Within rMS-RPBEl, cubic perovskite BaNbO3 is found to have a volume of 14.0 Å³ per atom. When it is measured, the volume is 13.18 Å³/atom (diffraction).

LuAgSeTe (R-3m) was studied in DFT-PBEsol, where its ΔEf equals -0.95 eV/atom.

NbRh2Zn (P4/mmm) was studied in vdW-DF2, where its density of states N(E) averaged over approximately EF ± 0.2 eV equals 0.893 states/eV per atom, its average electron speed at the Fermi level equals 4.398 10⁵ m/s, its polycrystalline shear modulus in the Voigt-Reuss-Hill approximation equals 42.36 GPa, its VRH-averaged elastic modulus E equals 115.8 GPa, its elastic stiffness constant C11 equals 185.8 GPa and its elastic stiffness constant C12 equals 121.7 GPa.

Sc2Se4Sn (Fd-3m) was studied in DFT-r2SCAN (remark: without LO-TO splitting), where its ω_max(Γ) equals 272 cm⁻¹.

Within DFT-PBEsol, B2 AlPt is found to have a ρ of 12.87 g/cm³, a mean nearest-neighbour distance of 2.650 Å, a lattice constant a of 3.060 Å and a mean distance between the aluminum site and the 8 closest atoms of 2.650 Å. Measurements on AlPt (P213) find a density of 12.8 g/cm³ (X-ray).

CrTiWN3 (P3m1) was studied in DFT-PBEsol, where its minimum optical phonon frequency ω_min at the Γ point (imaginary modes negative) equals 150.4 cm⁻¹.

Within DFT-r2SCAN, Ag2At6AuLi3 (P31m) is found to have a volume of 37.3 Å³ per atom.

Within vdW-DF-C09, Zr3S2Se4 (R3) (remark: doubtful: it includes the strain energy of another functional's geometry) is found to have a ΔEf of -1.56 eV/atom.

Within PET-OMAD-S (machine-learned potential), Al6AsP2Sb3 (P3m1) (under biaxial strain of +3% in the (11-20) plane, other dimensions fixed) (remark: without LO-TO splitting) is found to have an ω_max(Γ) of 386 cm⁻¹.

Within DFT-r2SCAN, AuGaTe2 (I-42d) is found to have a volume of 30.1 Å³ per atom.

Within DFT (LDA), Cr3Si (Fm-3m) ([001] axis strained uniaxially by +0.8%) (remark: doubtful: the run may have ended in a false, metastable or unconverged electronic or spin state) is found to have a net magnetization of 0.00 μB/atom.

AuBaO2 (C2/m) was studied in DFT-PBEsol (remark: without LO-TO splitting), where its ω_max(Γ) equals 587 cm⁻¹.

Na3Li3TePo2 (Imm2) (+1.5% uniaxial strain along [001]) was studied in PBEsol+D3(BJ), where its volume equals 27.5 Å³ per atom.

rhombohedral BiFeO3 (under biaxial strain of -3% in the (0001) plane, other dimensions fixed) was studied in DFT-r2SCAN (remark: without LO-TO splitting), where its ω_max(Γ) equals 680 cm⁻¹. When unstrained BiFeO3 (rhombohedral R3c) is measured, the highest zone-centre phonon is 525 cm⁻¹ (bulk sample, E mode, Raman spectroscopy).

paramontroseite O2V was studied in MACE-MPA-0 (machine-learned potential) (remark: doubtful: it relaxed to a cell whose proportions differ from the given one's by over 8%), where its volume equals 11.4 Å³ per atom. Experiment gives it a volume of 11.21 Å³/atom (diffraction).

F6SnZn (R-3) (under biaxial strain of +3% in the (0001) plane, other dimensions fixed) was studied in DFT-r2SCAN, where its εs equals 5.7.